Formula	Space group	System	Method	Remark	Result	measured
PtIrGe₂	#11	(0 1 0) facet, 3.7 Å slab	r²SCAN+SOC	doubtful: it includes the strain energy of another functional's geometry	surface energy γ 1.10 J m-2	-
Al₂Ni₂Sc	#129	-	LDA	-	electronic density of states near the Fermi level (within about 0.2 eV) 0.670 states/eV per atom	-
Al₃PtCa₂	#194	neutral B interstitial, relative to the pure elements, supercell of 36 atoms	PET-OMAD-S (machine-learned potential)	-	formation energy 1.94 eV	-
Sc4C3	I-43d	Te substituting for Sc, 1 in 16	WC	-	theoretical maximum gap around the Fermi energy 0.551 eV; theoretical highest occupied to lowest unoccupied eigenvalue gap 0.000 eV	-
cubic zirconium nitride	-	-	r2SCAN	-	formation energy from the elements -1.94 eV/atom	formation enthalpy = -365.5 kJ/mol (B1)
Cd₂MgSTe₂	#156	(11-20) facet, 8.8 Å slab	SG4	doubtful: it includes the strain energy of another functional's geometry	surface energy γ 0.24 J m-2	-
Al2Ga2Se3S2	Cm	-	MACE-MPA-0 (machine-learned potential)	-	shear modulus (VRH average) 16.25 GPa; Hill Young's modulus EH 43.42 GPa; ω_max(Γ) of the simulation cell 315.4 cm^-1; mixing energy relative to Al₄Se₃S₂ and Ga₄Se₃S₂ in the C2/m structure -32.56 meV atom⁻¹; Hill-averaged Poisson ratio 0.336; aggregate compressional wave velocity VP 3.932 km s⁻¹	-
Ga2TeSe4	I4/m	-	PET-OMAD-S (machine-learned potential)	-	formation energy from the elements -0.41 eV/atom	-
Sr-hardystonite (strontium zinc silicate)	-	B at the Si position, on 1 of 8 sublattice sites	HSE06	-	theoretical maximum gap around the Fermi energy 3.457 eV; theoretical highest occupied to lowest unoccupied eigenvalue gap 2.315 eV; net spin magnetization integrated over the cell 1 μB; maximum spin magnetic moment on a single atom 0.599 μB	-
Sn₂ZnSr	#11	-	r2SCAN	-	formation energy from the elements -0.46 eV/atom	-
Mn₃B₄	#71	(1 0 0) facet, 5.8 Å slab	PBEsol	-	surface energy γ 3.40 J m-2	-
KAsF₆ (potassium hexafluoroarsenate)	#12	-	HSE06	-	volume per atom 16.3 Å3/atom	KAsF6 (R-3): volume = 14.17 Å³/atom (291 K, diffraction)
ordered HfSe₁.₅Te₀.₅	#6	two-dimensional (2D) nanosheet, 2 monolayers	HSE06+D3	-	theoretical VBM–CBM gap 0.53 eV	-
SnMgNa₂Se₄	#82	(1 0 0) facet, 17.2 Å slab	HSE06	-	electron affinity χ 3.88 eV	-
CaRbBrI₂	#11	(0 1 0) facet, 4.6 Å slab	PBEsol	-	surface energy γ 0.15 J m-2	-
ordered Rb₀.₈K₀.₂H	#166	neutral native K interstitial, relative to the pure elements, supercell of 40 atoms	PBEsol	-	formation energy 2.25 eV	-